Computed values

| crystal | symmetry | functional | remark | formation energy per atom [eV atom⁻¹] | experimental value |
|---|---|---|---|---|---|
| monoclinic sodium lithium cadmium bromide (Na3Li3CdBr8) | C2/m | PBE+D3(BJ) | doubtful: it includes the strain energy of another functional's geometry | -1.6 | - |
| cubic nickel silicide (NiSi2) | Fm-3m | PBEsol | - | -0.4 | formation enthalpy = -85.8 kJ/mol |
| Hf3ZrSe8 | P-3m1 | PBE+D3(BJ) | - | -1.3 | - |
| orthorhombic Hf2CSi | Pmc2_1 | MACE-MPA-0 (machine-learned potential) | - | -0.4 | - |
| cubic strontium silicide (SrSi2) | P4_332 | PBE+D3(BJ) | doubtful: it includes the strain energy of another functional's geometry | -0.5 | SrSi2 (I41/amd): formation enthalpy = -120.9 kJ/mol (298 K, Knudsen effusion mass spectrometry and weight loss) |
| orthorhombic CGeSi4 | Imm2 | PET-OMAD-S (machine-learned potential) | - | 0.2 | - |
| IrCo3Si4 | R3 | PBE | doubtful: it includes the strain energy of another functional's geometry | -0.6 | - |
| tetragonal tantalum telluride (TaTe4) | P4/mcc | LDA | doubtful: it includes the strain energy of another functional's geometry | -0.2 | - |
| ilmenite-type MgGeO3 | R-3 | RPBE | - | -1.9 | MgGeO3 (phase not stated): formation enthalpy = -1208.3 kJ/mol, or -2.5046 eV/atom (298 K) |
| monoclinic tantalum niobium tungsten oxide (Ta2NbWO6) | Cm | PBE | doubtful: it includes the strain energy of another functional's geometry | -2.0 | - |
| monoclinic palladium tin lead germanide (Pd8SnPb3Ge4) | Cm | PBE | - | -0.3 | - |
| Al5P2As2Sb | Imm2 | PET-OMat-S (machine-learned potential) | - | -0.4 | - |